Simulation summary

Q: What does GFN1-xTB (tight binding) give for orthorhombic indium aluminum arsenide (InAl2As3) in Imm2, no. 44 (biaxial ε∥ = -2.4%, (001) plane) (remark: without LO-TO splitting)?
A: The highest phonon wavenumber at q = 0 (without LO–TO splitting) is 390 cm⁻¹.

Q: What does DFT-PBEsol give for orthorhombic Cs2Rb2NaAg3S4 in Fmm2, no. 42 (lattice fixed to that of Cs2Rb2K3NaS4) (remark: without LO-TO splitting)?
A: The highest phonon wavenumber at q = 0 (without LO–TO splitting) is 192 cm⁻¹.

Q: What does DFT-r2SCAN give for rhombohedral strontium gold germanide (Sr2Au3Ge) in R-3m, no. 166 (remark: without LO-TO splitting)?
A: The highest phonon wavenumber at q = 0 (without LO–TO splitting) is 148 cm⁻¹.

Task: estimate the DFT-PBEsol result for CdPtSn2O6 in Cmmm (remark: without LO-TO splitting).
Answer: highest phonon wavenumber at q = 0 (without LO–TO splitting) 704 cm⁻¹

Task: estimate the MACE-MPA-0 (machine-learned potential) result for tetragonal Al4NP2Sb in P-4m2, no. 115 (remark: without LO-TO splitting).
Answer: highest phonon wavenumber at q = 0 (without LO–TO splitting) 490 cm⁻¹

Task: estimate the DFT-r2SCAN result for monoclinic TaNO in C2/m, no. 12 (-4.5% strain along [001], no Poisson relaxation) (remark: without LO-TO splitting).
Answer: highest phonon wavenumber at q = 0 (without LO–TO splitting) 1019 cm⁻¹
In the lab, unstrained TaNO (P21/c) shows a highest zone-centre phonon of 835 cm⁻¹ (powder, Raman at ambient conditions).

Task: estimate the DFT-PBEsol result for trigonal ordered Cd0.25Zn0.75S0.75Te0.25 in P3m1, no. 156 (-0.75% strain applied along the [1-100] axis) (remark: without LO-TO splitting).
Answer: highest phonon wavenumber at q = 0 (without LO–TO splitting) 332 cm⁻¹

Task: estimate the DFT-HSE06 result for trigonal platinum zinc antimonide (Pt3Zn2Sb) in P-3m1, no. 164 (remark: doubtful: it relaxed to a cell whose proportions differ from the given one's by over 8%; without LO-TO splitting).
Answer: highest phonon wavenumber at q = 0 (without LO–TO splitting) 179 cm⁻¹

Task: estimate the HISS result for hexagonal lithium niobite in P6_3/mmc, no. 194 (biaxial ε∥ = -2%, (10-10) plane) (remark: without LO-TO splitting).
Answer: highest phonon wavenumber at q = 0 (without LO–TO splitting) 776 cm⁻¹

Task: estimate the DFT-PBEsol result for cubic HfPtZn2 intermetallic in Fm-3m, no. 225 (remark: without LO-TO splitting).
Answer: highest phonon wavenumber at q = 0 (without LO–TO splitting) 212 cm⁻¹

Q: What does vdW-DF-cx give for tetragonal LaHfRh2 intermetallic in P4/mmm, no. 123 (remark: without LO-TO splitting)?
A: The highest phonon wavenumber at q = 0 (without LO–TO splitting) is 166 cm⁻¹.

Q: What does DFT-PBEsol give for Sr2CoO2Cl2 in I4/mmm (remark: without LO-TO splitting)?
A: The highest phonon wavenumber at q = 0 (without LO–TO splitting) is 510 cm⁻¹.

Q: What does DFT-PBEsol give for orthorhombic BeZn4SeTe4 in Imm2, no. 44 (biaxial ε∥ = +1%, (100) plane) (remark: without LO-TO splitting)?
A: The highest phonon wavenumber at q = 0 (without LO–TO splitting) is 462 cm⁻¹.

Task: estimate the SevenNet-l3i5+D3(BJ) (machine-learned potential) result for orthorhombic ordered AlP0.2As0.2Sb0.6 in Imm2, no. 44 (remark: without LO-TO splitting).
Answer: highest phonon wavenumber at q = 0 (without LO–TO splitting) 381 cm⁻¹

Q: What does DFT-r2SCAN give for orthorhombic calcium lead telluride (CaPb2Te3) in Immm, no. 71 (remark: without LO-TO splitting)?
A: The highest phonon wavenumber at q = 0 (without LO–TO splitting) is 164 cm⁻¹.

Q: What does PET-OMAD-S (machine-learned potential) give for trigonal strontium ruthenium oxide (SrRu2O6) in P-31m, no. 162 (+2.25% shear, axes [1-100] and [0001]) (remark: without LO-TO splitting)?
A: The highest phonon wavenumber at q = 0 (without LO–TO splitting) is 717 cm⁻¹.
Experimentally, unstrained SrRu2O6 (layered hexagonal, Ru honeycomb, P-31m) has a highest zone-centre phonon of 632.5 cm⁻¹ (powder, 300 K, polarized Raman).

Task: estimate the DFT-PBEsol result for monoclinic ordered Mg1.5Zn0.5SiO4 in Cm, no. 8 (+3% strain along [001], no Poisson relaxation) (remark: without LO-TO splitting).
Answer: highest phonon wavenumber at q = 0 (without LO–TO splitting) 812 cm⁻¹

Task: estimate the AM05 result for zinc-blende indium(III) nitride (remark: without LO-TO splitting).
Answer: highest phonon wavenumber at q = 0 (without LO–TO splitting) 438 cm⁻¹
In experiments on InN (F-43m), the highest zone-centre phonon is 457 cm⁻¹ (film, Raman scattering).

Q: What does MACE-MPA-0+D3(BJ) (machine-learned potential) give for Mg2Zn3Se3Te2 in R3m (remark: without LO-TO splitting)?
A: The highest phonon wavenumber at q = 0 (without LO–TO splitting) is 306 cm⁻¹.

Q: What does DFT-PBEsol give for tetragonal MgYPd2 intermetallic in P4/mmm, no. 123 (remark: without LO-TO splitting)?
A: The highest phonon wavenumber at q = 0 (without LO–TO splitting) is 284 cm⁻¹.

Q: What does MACE-MPA-0 (machine-learned potential) give for hexagonal Nb4B2SnTe in P-6m2, no. 187 (+1.2% strain applied along the [11-20] axis) (remark: without LO-TO splitting)?
A: The highest phonon wavenumber at q = 0 (without LO–TO splitting) is 473 cm⁻¹.

Q: What does DFT-PBEsol give for tetragonal Ta2NbGa2 intermetallic in P4/mbm, no. 127 (remark: without LO-TO splitting)?
A: The highest phonon wavenumber at q = 0 (without LO–TO splitting) is 308 cm⁻¹.

Task: estimate the PET-OMat-S (machine-learned potential) result for cubic YNi4In intermetallic in F-43m, no. 216 (remark: without LO-TO splitting).
Answer: highest phonon wavenumber at q = 0 (without LO–TO splitting) 291 cm⁻¹

Task: estimate the PBEsol+D3(BJ)-ATM+SOC result for tetragonal rutile stannic oxide (remark: without LO-TO splitting).
Answer: highest phonon wavenumber at q = 0 (without LO–TO splitting) 747 cm⁻¹
Experiment gives SnO2 (P42/mnm) a highest zone-centre phonon of 781 cm⁻¹ (Raman).